DFT results

| formula | space group | system | method | remark | result | experimental value |
|---|---|---|---|---|---|---|
| wurtzite boron monophosphide | - | external pressure of 2 GPa | WC | - | hole effective mass m_h* harmonically averaged over directions 0.366 m_0 | - |
| NbN | Fm-3m | - | DFT (PBE) | doubtful: it includes the strain energy of another functional's geometry | E_form -0.99 eV per atom | NbN (phase not stated): formation enthalpy -56.2 kcal/mol (298 K) |
| rock salt lanthanum monotelluride | Fm-3m | under biaxial strain of -4.5% in the (111) plane | DFT (PBEsol) | doubtful | room-temperature resistivity 19.3 μΩ·cm | unstrained LaTe (NaCl type, Fm-3m): resistivity 50 μΩ cm |
| rock-salt ZrN | Fm-3m | - | DFT (PBE) | - | mean atomic volume 12.1 A^3/atom | volume 11.99 Å³/atom (diffraction) |
| beta-cristobalite SiO2 | I-42d | -1% biaxial strain in the (001) plane | non-SCC DFTB (tight binding) | - | mean atomic volume 13.9 A^3/atom | unstrained SiO2 (P3221): volume 13.03 Å³/atom (diffraction) |
| HfTaNb2C4 | I-4m2 | - | PET-OMAD-S (machine-learned potential) | - | lowest optical phonon frequency at Γ (imaginary shown as negative) 135.1 1/cm | - |
| aluminium nitride | - | external pressure of 1.5 GPa | mBJ | - | theoretical band gap E_g 5.39 eV | AlN (hexagonal, P63mc) at ambient pressure: band gap 6.0 eV |
| wurtzite gallium monophosphide | - | - | rSCAN | - | mean atomic volume 20.5 A^3/atom | GaP (F-43m): volume 20.24 Å³/atom (diffraction) |
| Ni-Ag-In compound NiAgIn2 | Fm-3m | - | DFT (PBEsol) | - | theoretical band gap E_g 0.00 eV | - |
| Nb-W compound NbW3 | P4/mmm | - | PET-MAD-S 1.6 (machine-learned potential) | - | E_form -0.03 eV per atom | - |
| lead magnesium selenide (PbMgSe2) | R-3m | - | DFT-LDA | - | theoretical E_g (direct) 0.770 eV | - |
| zirconium titanium carbide (ZrTi2C3) | I4/mmm | - | r2SCAN meta-GGA | - | mean atomic volume 11.2 A^3/atom | - |